Computed values

Sc2MoS (space group R-3m) | DFT (PBEsol) | lowest optical phonon frequency at Γ (imaginary shown as negative) -54.99 cm-1
AsAu3Ba2Pb4 (space group P-4m2, No. 115), lattice fixed to that of Ba2Au3Sn4As | r2SCAN meta-GGA | mean nearest-neighbor separation 2.928 Å | d_avg (Pb site to first-shell neighbours) 2.814 Å
GeNi5Si (space group P4/mmm, No. 123), (110) plane strained biaxially by +2% | DFT (PBEsol) | density of states within about 0.2 eV of the Fermi energy 0.270 states/eV per atom | E(ε) − E(0) 9.351 meV per atom | mean in-plane stress (negative in compression) 6.488 GPa
2H-AgGaO2 | PBEsol+D3(BJ) | theoretical minimum direct energy gap 1.917 eV [observed: AgGaO2 (β, cristobalite structure, Pna21): band gap 2.18 eV]
Mo2N2SiTi (space group P4mm, No. 99) | r2SCAN meta-GGA | atomic volume 12 Å^3/atom
Co3Cu4Ti3 (space group P3m1, No. 156) | DFT (PBEsol) | density of states within about 0.2 eV of the Fermi energy 0.965 states/eV per atom | spin polarization around the Fermi energy -29.42 % | maximum atom-resolved spin moment 1.620 Bohr magnetons
AlCuGaY (space group Cmc21, No. 36) | AM05 (remark: doubtful: it includes the strain energy of another functional's geometry) | formation energy -0.5 eV/atom
As2BaO8Si (space group C2/m, No. 12) | SevenNet-0 (machine-learned potential) | B0 66 GPa
Al2Ca2S5 (space group P-3m1, No. 164) | DFT-LDA | harmonic mean of the directional hole effective masses 0.685 m₀
Au4Mo (space group C2/m, No. 12) | MACE-MPA-0 (machine-learned potential) | atomic volume 17 Å^3/atom
CuGa2Ir4Zn (space group P4/mmm, No. 123) | DFT (PBEsol) | density of states within about 0.2 eV of the Fermi energy 0.625 states/eV per atom
AgHfMgZr (space group P4mm, No. 99) | DFT (PBEsol) | atomic volume 20 Å^3/atom
Fe3Si2W (space group P4/mmm, No. 123), at a pressure of 12 GPa | r2SCAN meta-GGA | volume change -3.697 %
Al4C4FeMnMo6 (space group Cm, No. 8) | r2SCAN meta-GGA | net magnetization 0.2 μB per atom
AgGaS2 (space group P3m1), -3% uniaxial strain along [11-20] | GLLB-SC | theoretical minimum direct energy gap 1.580 eV [observed: unstrained AgGaS2 (chalcopyrite, I-42d): band gap 2.55 eV]
Cl2Sr (space group P-3m1, No. 164) | r2SCAN+D3(BJ) | atomic volume 31 Å^3/atom [observed: Cl2Sr (Fm-3m): volume 28.30 Å³/atom (diffraction)]